ZrNbO4 in P-4m2, biaxially strained by +1.5% in the (001) plane | optB88-vdW | strain energy: 8.594 meV/atom | ⟨σ∥⟩ (tension positive): 8.186 GPa
Sr2TiMnO6 in P4/mmm, biaxially strained by -1.6% in the (001) plane | PBEsol (remark: not the ground state) | magnetic moment per atom: 0.30 Bohr magnetons per atom
PtPdRu2Si4 in Pm | MACE-MPA-0 (machine-learned potential) | formation energy: -0.65 eV atom⁻¹
Cu3Al in P63/mmc | PBEsol | D(E) averaged from about 0.2 eV below to about 0.2 eV above EF: 0.303 states/eV per atom | total-energy difference E − E_Pmmm: -51.44 meV/atom
YScAlN3 in P3m1, +1.6% [1-100] uniaxial strain, lateral dimensions fixed | PBE (remark: doubtful) | me*: 0.29 mₑ
Sc2YGaN4 in Pmmm | PBEsol | calculated direct band gap: 0.454 eV
InAlNSb in R3m, biaxially strained by +2% in the (0001) plane | LDA | atomic volume: 21.4 Å³ per atom
RbCaBr2I in Pmma | AM05 (remark: without LO-TO splitting) | top zone-centre optical mode: 213 1/cm
nickel(II) sulfide in Fm-3m, biaxially strained by +0.5% in the (001) plane | BLYP | atomic volume: 14.4 Å³ per atom [lab value: unstrained NiS (R3m): volume = 14.02 Å³/atom (diffraction)]
LiLaVO4 in P4/nmm | r2SCAN | largest atomic spin magnetic moment: 0.940 μ_B
Fe4Co3Ni in Cmmm, uniaxial strain ∥ [010]: +1.5% | PBEsol | magnetic moment per atom: 2.15 Bohr magnetons per atom
IrCoAl2 in P4/mmm, uniaxial strain ∥ [001]: +3.6% | r2SCAN | magnetic moment per atom: 0.12 Bohr magnetons per atom
MgZn7Te8 in Pm | HSE06@PBE | calculated direct band gap: 2.225 eV
Hg2STe in P3m1, +1% biaxial strain in (0001), no Poisson relaxation | Stillinger-Weber (force field) (remark: without LO-TO splitting) | top zone-centre optical mode: 322 1/cm
YGaN2 in P3m1 | GW (G0W0@PBE) | calculated direct band gap: 1.638 eV
ScGe2SbTe5 in P3m1, biaxially strained by +0.75% in the (0001) plane | rev-vdW-DF2 | me*: 0.57 mₑ
TaHfC2 in P4/mmm | r2SCAN | D(E) averaged from about 0.2 eV below to about 0.2 eV above EF: 0.251 states/eV per atom | average band velocity magnitude at EF: 8.507 10⁵ m/s
monoclinic silver carbonate, shear strain of +2.4% between the [100] and [010] directions | PBE (remark: doubtful) | hole eff. mass (directional harmonic avg.): 1.159 mₑ
Al2PAs in R3m, +1.5% biaxial strain in the (0001) plane | HSE06@PBE | calculated direct band gap: 2.754 eV
Mg2ZnO3 in P-3m1, +1.6% uniaxial strain along [1-100] | r2SCAN | hole eff. mass (directional harmonic avg.): 1.147 mₑ | strain energy: 1.977 meV/atom | axial stress under uniaxial loading (tensile positive): 4.326 GPa
BST50 in Fm-3m | GW (G0W0@PBE) | calculated bandgap energy: 3.35 eV [lab value: BaSrTi2O6 (alloy, Pm-3m): band gap = 3.46 eV (film, optical absorption edge)]
MgLi2 in Fd-3m, biaxially strained by -1% in the (001) plane | PBEsol | atomic volume: 19.5 Å³ per atom
SiZr3O8 in Pmm2 | HSE06+D3(BJ) | calculated direct band gap: 4.369 eV
cadmium metastannate in R32 | PBEsol | length of lattice vector a: 5.567 Å | lattice parameter c: 14.39 Å | theoretical density: 7.199 g cm⁻³ | ⟨dNN⟩: 2.110 Å [lab value: CdSnO3 (perovskite type, Pnma): density = 7.615 g/cm³ (X-ray cell volume)]